DFT results

At the strained cells' levels (r2SCAN, without spin-orbit coupling) level, ThSe$_{2}$ (thorium diselenide) (Pnma) shows a DP constant for holes of 1.7 eV.
At the r2SCAN+rVV10 level, NaTlS$_{3}$ (Cm) shows a K$_{0}$ of 24 GPa.
At the r2SCAN+rVV10 level, HgCd$_{2}$Se$_{3}$ (Cc) shows a G-modulus of 14 GPa and a modulus of elasticity in tension of 38 GPa.
At the DFT-r2SCAN level, ZrRh$_{2}$Au (P4/mmm) (remark: the magnetic order is undecided) shows a highest magnetic moment on any atom of 0.20 μ_B, a μ_0M_s of 0.07 T, a magnitude of the spin polarisation P at the Fermi energy of 32 % and an energy of the lowest non-ferromagnetic order relative to the ferromagnetic state of 2 meV per magnetic atom.
According to DFT-r2SCAN, the (11$\bar{2}$0) surface plane of BaSr$_{2}$Y$_{6}$O$_{12}$ (P$\bar{6}$) has a surface formation energy of 1.08 J/m^2.
At the a model fitted to full electron-phonon transport (PBEsol, on bands fitted to HSE06's) level, zinc-blende ZnS (F-43m) shows an optimal orientation-averaged n-type S²σ from a model fitted to full e-ph matrix elements of 4.3 μW/(cm K²).
According to DFT-HSE06, dolomite-type BaSn(BO$_{3}$)$_{2}$ has a magnetization M of 0.00 μB per atom.
At the r2SCAN+D4 level, HgGa$_{2}$Se$_{2}$ (R$\bar{3}$m) shows a wavenumber of the lowest optical phonon at the Γ point of 16 1/cm, a highest phonon frequency at Γ with the non-analytical term correction of 312 1/cm and a max. principal static dielectric constant ε$_{s}$ of 9.87.
According to the RPA on the rivals' mixture (on r2SCAN's orbitals), ZrMoN (P4/nmm) has an E$_{RPA}$(compound) − E$_{RPA}$(competing phases) of 42 meV atom⁻¹.
According to r2SCAN+rVV10, ScTiSb (P4/nmm) has a calculated density of 5.72 g/cm^3, an E$_{hull}$ (compound itself excluded from the hull) of -25 meV atom⁻¹, an energy of cohesion of 4.81 eV atom⁻¹ and a density of states at the Fermi level of 0.73 per eV per atom.
At the DFT-r2SCAN level, βII-lithium zinc silicate shows a hydrostatic piezoelectric coefficient d$_{h}$ of 0.1 pC/N, a lowest principal piezoelectric d coefficient (E ∥ polar axis) of -4.0 pC/N, a maximum shear-mode piezoelectric charge coefficient of 9.5 pC/N and a k²_max (thickness-shear mode) of 8.25 %.
At the DFT-r2SCAN level, Fe$_{9}$Co$_{7}$ (Pm$\bar{3}$m) shows a heat of formation of -0.20 eV atom⁻¹.
At the DFT-r2SCAN level, the (0001) surface plane of ternary skutterudite Ge$_{3}$Ir$_{2}$Se$_{3}$ (R$\bar{3}$) shows an ionization potential (IP) of 5.56 eV.
At the r2SCAN+U, with PBEsol+U's ε∞ level, Ca3Ti5O12 (R-3c) shows a highest phonon frequency at Γ with the non-analytical term correction of 839 1/cm and a largest principal refractive index of 2.09.
At the AMSET without the carriers' screening of phonons (r2SCAN's bands fitted to HSE06's, with spin-orbit coupling) level, Cu2MgGeSe4 (I-42m) shows a μ$_{e}$ (AMSET, 600 K) of 319 cm²/Vs, an n-type PF_max at 600 K calculated with AMSET of 8.3 μW/(cm K²), a thermoelectric power from AMSET for 10¹⁹ electrons/cm³ at 600 K of -171 uV/K, a peak n-type ZT at 600 K with an assumed lattice thermal conductivity of 0.39, an AMSET-calculated n-type mobility at 600 K along the axis with the second-highest mobility of 294 cm²/Vs and a 1/τ$_{POP}$ (electrons, pure crystal, 600 K) of 27.3 per ps.
According to the Boltzmann equation for a metal (r2SCAN, scaled by Ziman's formula, with PBEsol's spin-orbit correction), Zr$_{2}$Ta$_{2}$C$_{3}$ (C2/m) has a Ziman resistivity ρ$_{e}$-ph at T = 77 K (r²SCAN plus SOC correction, if any) of 2.22 μΩ cm.
According to DFT-HSE06, Cu4ZrTe4 (I-42m) has a calculated smallest valence-to-conduction band separation at the same k-point of 2.22 eV.
According to DFT-r2SCAN, the (112) surface plane of BaAg$_{2}$F$_{4}$ (I4$_{1}$/a) has a surface formation energy of 0.40 J/m^2.
According to DFT-r2SCAN, the (111) surface of Ho3S4 (Cmmm) has a surface formation energy of 0.79 J/m^2.
According to DFT-r2SCAN, BaTa8O14 (Pbam) has a LTC in the direction of easiest heat flow at 300 K from the phonon Boltzmann equation at the r2SCAN level of 11.63 W/m·K.
At the DFT-r2SCAN level, NaZn(SO4)F (C2/c) shows a heat of formation of -1.95 eV atom⁻¹.
According to DFT-HSE06, Li$_{4}$CoTeO$_{6}$ (C2) has a calculated E$_{g}$ of 3.91 eV.
At the DFT-r2SCAN level, CaRhCu (Imma) shows an average volume per atom of 16.9 Å3/atom.
At the DFT-r2SCAN level, SrCa$_{2}$AlN$_{3}$ (P2$_{1}$/c) shows a G-modulus of 52 GPa and a modulus of elasticity in tension of 133 GPa.
According to DFT-r2SCAN, Nb2Ru3Cd (P-3m1) has a magnetization M of 0.00 μB per atom.
At the DFT-r2SCAN level, Mg$_{2}$GaSbN$_{4}$ (Pc) shows an optical permittivity ε$_{opt}$ of 5.08, a wavenumber of the lowest optical phonon at the Γ point of 129 1/cm, a highest phonon frequency at Γ with the non-analytical term correction of 764 1/cm and a mean polar phonon frequency of 515 1/cm.
At the r2SCAN+rVV10 level, GeSe2 (P-3m1) shows a heat of formation of -0.17 eV atom⁻¹. When GeSe2 (phase not stated) is measured, the formation enthalpy is -90 kJ/mol (298 K).
At the perturbation theory (r2SCAN) level, Cu$_{2}$ZnSiSe$_{3}$S (P1) (temperature: 900, bands: hse06, carriers: holes, doping: 19) shows an electronic relative permittivity ε$_{el}$ provided to AMSET of 7.9.
According to DFT-r2SCAN, the (021) surface plane of Pr$_{2}$Pd$_{3}$Ge$_{5}$ (Ibam) has a work function Φ of 4.09 eV.
According to DFT-HSE06, Na$_{8}$SnO$_{6}$ (P6$_{3}$cm) has a calculated smallest valence-to-conduction band separation at the same k-point of 2.67 eV.
At the perturbation theory (r2SCAN) level, Cu2CdSiTe2S2 (Fmm2) shows an electronic relative permittivity ε$_{el}$ provided to AMSET of 8.8.
According to DFT-r2SCAN, thiospinel CuIr$_{2}$S$_{4}$ has an average volume per atom of 17.1 Å3/atom. In experiments on it, the volume is 17.05 Å³/atom (295 K, diffraction).